Calculated properties

EAM (force field) run on B2 nickel monoaluminide (Pm-3m), uniaxially strained by +3.6% along [001] finished: mean atomic volume = 11.4 A^3/atom [measured: unstrained NiAl (Pm-3m): volume 11.96 Å³/atom (diffraction)]
DFT-PBEsol run on Pb2Sn8Se5Te5 (Cm), under biaxial strain of -2.4% in the (001) plane finished: mean atomic volume = 28.3 A^3/atom
DFT-PBEsol run on Hf3Nb3CN5 (P4mm) finished: mean atomic volume = 11.1 A^3/atom
optB88-vdW run on TaAsBr (R3m), P = 1 GPa finished: mean atomic volume = 21.4 A^3/atom
GFN1-xTB (tight binding) run on NbWS4 (P-6m2) finished: mean atomic volume = 16.8 A^3/atom
PET-OMat-S+D3(BJ) (machine-learned potential) run on La3NbO7 (Cmcm) finished: mean atomic volume = 14.9 A^3/atom [measured: volume 15.01 Å³/atom (diffraction)]
MACE-MPA-0 (machine-learned potential) run on TiSnSi2O8 (P3), at 3 GPa finished: mean atomic volume = 17.8 A^3/atom
SevenNet-0 (machine-learned potential) run on Pt2NiCu9 (P4/mmm), under biaxial strain of -1% in the (110) plane finished: mean atomic volume = 12.3 A^3/atom
r2SCAN+rVV10 run on Ga3B3N5Sb (P3m1) finished: mean atomic volume = 10.6 A^3/atom
PBE+D3(BJ) run on In2SSe2 (P-3m1), -2% biaxial strain in the (0001) plane finished: mean atomic volume = 23.9 A^3/atom
DFT-PBE run on LiLaCdP2 (Pmmm), P = 10 GPa finished: mean atomic volume = 18.0 A^3/atom
PET-MAD-S 1.6 (machine-learned potential) run on Mg2AsTe2 (P63/mmc), P = 1.5 GPa (remark: doubtful: it relaxed to a cell whose proportions differ from the given one's by over 8%) finished: mean atomic volume = 24.6 A^3/atom
TPSS run on TaNb2CO2 (Cm) finished: mean atomic volume = 11.4 A^3/atom
PBE+D3(BJ) run on WIrO4 (P-6m2) finished: mean atomic volume = 11.9 A^3/atom
PBE+D3(BJ) run on TaReS4 (P-3m1), at 6 GPa finished: mean atomic volume = 16.4 A^3/atom
DFT-PBE run on Fe3Pt2Co3 (P-4m2) finished: mean atomic volume = 12.6 A^3/atom
EAM (force field) run on Fe2CoPdNi4 (C2/m) finished: mean atomic volume = 11.7 A^3/atom
DFT-PBE run on Zr3ZnN (Cmcm) finished: mean atomic volume = 17.2 A^3/atom
EAM (force field) run on Fe2CoNi (P4mm), uniaxially strained by -0.75% along [100] finished: mean atomic volume = 11.3 A^3/atom
PW91 run on rubidium (Im-3m) finished: mean atomic volume = 90.6 A^3/atom [measured: volume 87.10 Å³/atom (5 K, diffraction)]
PBE+D3(BJ) run on HfVNbS6 (P3m1) finished: mean atomic volume = 18.7 A^3/atom
DFT-PBEsol run on FeAg3 (Pmm2) finished: mean atomic volume = 15.6 A^3/atom
PBE+D3(BJ) run on LuAgSSe (I41md) finished: mean atomic volume = 21.8 A^3/atom
rigid-ion Morse (force field) run on 3R-ScCuO2, P = 6 GPa finished: mean atomic volume = 12.2 A^3/atom [measured: ScCuO2 (R-3m) at ambient pressure: volume 12.75 Å³/atom (diffraction)]